DFT results

Compound  Space group  System  Functional  Remark  Result  expt.
ZrFeCo₄  F4̄3m  -3.6% isotropic strain within the (001) plane  DFT (PBEsol)  -  magnetic moment per atom 1.21 Bohr magnetons per atom  -
La₄IrO₇  C2/m  ε = -4.5% along [010], all other strain components zero  DFT (PBEsol)  -  DOS within ~0.4 eV of EF 0.118 states/eV per atom; elastic strain energy 34.13 meV per atom; uniaxial normal stress (compression negative) -16.68 GPa  -
Hf2InN  R-3m  +1% uniaxial strain along [11-20]  r2SCAN meta-GGA  -  lattice parameter c 22.21 Å; density ρ 12.04 g/cc; average nearest-neighbor distance 2.447 Å; d_min(N–first shell) 2.234 Å; longest center-to-vertex distance in the N coordination polyhedron 2.246 Å; average lateral strain -0.249 %  -
C₆H₄BCl₃N₂Te  C2/m  lattice parameters set to C₆H₄BCl₃N₂Se values  rVV10  -  orientationally averaged effective hole mass (harmonic average) 1.087 m_e  -
CCl₃F₃Ge  C2/m  -  PET-MAD-S 1.6+D3(BJ) (machine-learned potential)  -  V/N 21.4 Å³/atom  -
silicon carbide  P3m1  -  evGW0@PBEsol  -  calculated Eg 1.78 eV  SiC (6H, P63mc): band gap = 3.0 eV (300 K)
Cd₂Al₂S₄Se  P3̄m1  -  PET-OMat-S+D3(BJ) (machine-learned potential)  -  V/N 21.6 Å³/atom  -
NbSeS  P3̄m1  P3̄m1 site ordering, fraction of unlike pairs = 12%  HSE06+D3(BJ)  -  DOS within ~0.4 eV of EF 0.420 states/eV per atom  -
TiMoTaSe₆  P3m1  -  rVV10  -  ΔHf -0.71 eV/atom  -
TiMoCo₃Al₃  P4̄m2  -  PET-OMat-S (machine-learned potential)  -  ΔHf -0.29 eV/atom  -
TiRuAl₂  F4̄3m  -  GLLB-SC  doubtful  electron band mass 0.54 m_e  -
Mn₂Ir₄TlAl  P4/mmm  -  rVV10  not the ground state  bulk modulus B0 189 GPa  -
carbon diselenide  Pa3̄  -  HSE06 hybrid DFT  -  calculated minimum direct energy gap 3.295 eV; orientationally averaged effective hole mass (harmonic average) 1.128 m_e  -
PtAuNiGa  P4/nmm  -  DFT (PBEsol)  -  DOS within ~0.2 eV of EF 0.456 states/eV per atom  -
Al₂Se₃S₂  Cm  uniaxial strain ∥ [010]: -1%  r2SCAN+D3(BJ)  -  calculated Eg 2.03 eV  -
MgY₂Ni₄Si₃  P4̄m2  +1.5% isotropic strain within the (110) plane  DFT (PBEsol)  -  DOS within ~0.2 eV of EF 0.678 states/eV per atom; elastic strain energy 4.123 meV per atom; half-trace of the in-plane stress tensor (compression negative) 2.879 GPa  -
Al₂B₂P₃As  P3m1  -  DFT (PBEsol)  -  softest optical mode frequency at q = 0 (negative if unstable) 57.39 1/cm  -
Au6Al  R-3  -  mBEEF  doubtful  refractive index at a wavelength of 589 nm 1.267  -
Cu2AuGaSe4  I-42m  +1% biaxial strain in the (100) plane  PET-OMat-S (machine-learned potential)  -  V/N 23.0 Å³/atom  -
TiAu2  I4/mmm  +1.5% biaxial strain in the (110) plane  SOGGA  -  DOS within ~0.2 eV of EF 0.616 states/eV per atom; average vF 2.143 10⁵ m/s; DOS spin polarization near EF 30.56 %; largest on-site spin moment 0.246 Bohr magnetons; elastic strain energy 8.354 meV per atom; half-trace of the in-plane stress tensor (compression negative) 5.463 GPa  -
CaCuOS  P63mc  -  DFT (PBEsol)  -  V/N 16.1 Å³/atom  -
ZrVCu2Sn4  P4mm  -  DFT (PBEsol)  -  density ρ 8.364 g/cc; average nearest-neighbor distance 2.741 Å; unit cell dimension a 4.050 Å; lattice parameter c 9.006 Å; mean first-shell distance at the Sn site 2.908 Å  -
C14 Laves phase URe₂  -  uniaxial strain ∥ [0001]: +1%  DFT (PBEsol)  -  V/N 17.6 Å³/atom  unstrained URe2 (P63/mmc): volume = 18.24 Å³/atom (diffraction)
Al₂PSb  P1  -  DFT (PBEsol)  -  V/N 24.5 Å³/atom  -
Si3Ge2Sn  I-4m2  -  HSE06 hybrid DFT  -  calculated minimum direct energy gap 0.795 eV  -
Nb₂Rh₂GaBi  I4̄2d  -  DFT (PBEsol)  -  bulk modulus B0 165 GPa  -
Ta₄ReS₁₀  Cm  -  r2SCAN+rVV10  -  mean distance d_avg of the 3 nearest atoms from the S site 2.448 Å  -
C₁₇H₁₀N₅O₈Se₄  P1̄  lattice parameters set to C₁₇H₁₀N₅O₈S₄ values  HSE12s  -  calculated Eg 1.02 eV  -
ZrCo₃  Pm3̄m  lattice parameters set to ZrIr₃ values  SevenNet-l3i5 (machine-learned potential)  -  polycrystalline longitudinal sound velocity 3.600 km s⁻¹; transverse elastic wave velocity in the polycrystal 1.658 km s⁻¹; Debye temperature derived from elastic moduli 221.5 K  -
ZrV3S5Te3  P3m1  -  r2SCAN+D3(BJ)  -  DOS within ~0.4 eV of EF 0.408 states/eV per atom; DOS spin polarization near EF 25.98 %; largest on-site spin moment 1.258 Bohr magnetons  -
3R-gallium(II) selenide  -  uniaxial strain ∥ [112̄0]: +1%  HSE06+D3  -  electron band mass 0.15 m_e  unstrained GaSe (hexagonal, P63/mmc): electron mass = 0.5 m_e (in the basal plane)
PbSnTe2  P4/mmm  -  r2SCAN meta-GGA  -  V/N 33.7 Å³/atom  -